LAK predicts that Sr₂Bi₂O₅ (strontium bismuth oxide) in Pnma has a volume per atom of 19.6 Å³ per atom. Measurements on Al2O3 (R-3c) find a volume of 8.47 Å³/atom (diffraction). DFT-PBE predicts that α-Al₂O₃ in R3̄c has a volume per atom of 8.8 Å³ per atom. Experimentally, CsGdHgSe3 (Cmcm) has a volume of 30.58 Å³/atom (153 K, diffraction). vdW-DF-cx predicts that CsGdHgSe₃ (cesium gadolinium mercury selenide) in Cmcm has a volume per atom of 30.8 Å³ per atom. Experimentally, YbIn3 (Pm-3m) has a volume of 24.60 Å³/atom (diffraction). DFT (LDA) predicts that AuCu3-type YbIn₃ has a volume per atom of 22.6 Å³ per atom. MACE-MPA-0 (a learned potential that was trained on PBE), at its own relaxed structure and not DFT's gives YbAl2 in Fd-3m a volume per atom of 20.7 Å³ per atom. MACE-MPA-0 (a learned potential that was trained on PBE), at its own relaxed structure and not DFT's predicts that B2 ScAl has a volume per atom of 19.6 Å³ per atom. As measured, LaPO4 (P21/c) has a volume of 12.74 Å³/atom (diffraction). revPBE predicts that monazite LaPO₄ has a volume per atom of 13.5 Å³ per atom. DFT-HSE06 gives Hf₃Ge₂ (hafnium germanide) in P4/mbm a volume per atom of 18.6 Å³ per atom.